Crystal; Space group; System; Theory; Remark; Result; measured
GeTe2; I-42d; (110) surface, 16.4 Å film; HSE06; -; calculated lowest direct bandgap 0.810 eV; -
ordered In0.5Ga0.5Sb(110); #26; thickness t = 15.4 Å; PBEsol; -; calculated lowest direct bandgap 0.461 eV; bulk In0.5Ga0.5Sb (alloy, F-43m): band gap = 0.43 eV
Ba5Bi2O2(010); #12; thickness t = 11.1 Å; HSE06; -; calculated lowest direct bandgap 0.406 eV; -
CaAl2Se4(100); #97; thickness t = 11.2 Å; HSE06; -; calculated lowest direct bandgap 3.655 eV; -
Li2SeI6; R-3; sheet, 2 layers; HSE06+D3; -; calculated lowest direct bandgap 2.576 eV; -
RhPoBr; #12; two-dimensional structure, 1-layer; HSE12; -; calculated lowest direct bandgap 2.581 eV; -
Cs5HBr4; I4/mmm; -; HISS+SOC; -; "calculated lowest direct bandgap 4.261 eV; harmonic mean of the directional hole effective masses 2.150 m_e"; -
germanium(II) sulfide(11-20); #160; thickness t = 5.6 Å; HSE06@PBE; -; calculated lowest direct bandgap 1.239 eV; bulk GeS (Pnma): smallest direct gap = 1.6 eV (single crystal, room-temperature absorption)
RbLiPdF6; P312; (11-20) surface, 5.2 Å film; r2SCAN; -; calculated lowest direct bandgap 1.380 eV; -
hexagonal YH3O3; #176; -; HSE06; -; calculated lowest direct bandgap 5.580 eV; -
Na5H4F(100); #12; thickness t = 9.7 Å; r2SCAN; -; calculated lowest direct bandgap 3.042 eV; -
ordered Cd0.6Hg0.4Se0.2Te0.8(11-20); #160; thickness t = 4.5 Å; HSE06; -; calculated lowest direct bandgap 2.381 eV; -
BeHg3Te4; #121; -; HSE06; -; calculated lowest direct bandgap 0.856 eV; -
ordered Cd0.4Zn0.6S0.4Te0.6(11-20); #160; thickness t = 4.2 Å; HISS; -; calculated lowest direct bandgap 3.454 eV; -
SnPt2O6; #12; two-dimensional structure, 2 ML; HSE06+D3; -; calculated lowest direct bandgap 3.679 eV; -
LuSeO3F(010); #11; thickness t = 6.9 Å; HISS; -; calculated lowest direct bandgap 6.698 eV; -
ordered PbS0.4Se0.2Te0.4; #44; -; HSEsol; -; calculated lowest direct bandgap 0.679 eV; -
1T-TiS2; P-3m1; sheet, 1 layer; r2SCAN+D3(BJ); -; calculated lowest direct bandgap 0.652 eV; -
HfSnGe2O8(010); #65; thickness t = 9.9 Å; vdW-DF3-opt2; -; calculated lowest direct bandgap 1.514 eV; -
AgBi2Se3Cl; P21/m; (010) surface, 10.2 Å film; HSE06; -; calculated lowest direct bandgap 1.745 eV; -
RbAuSeS2; #15; -; PBEsol; -; calculated lowest direct bandgap 1.470 eV; -
Ba3Sc2Bi4(010); #12; thickness t = 9.9 Å; HSEsol; doubtful: the k-mesh, or the interpolation on it, may be too coarse; calculated lowest direct bandgap 0.885 eV; -
ordered Cd0.4Hg0.4Zn0.2Te(100); #119; thickness t = 6.8 Å; HSE06; -; calculated lowest direct bandgap 1.637 eV; -
SnZnTe2; P63mc; sheet, 2 layers; HSE06+D3(BJ); -; calculated lowest direct bandgap 1.082 eV; -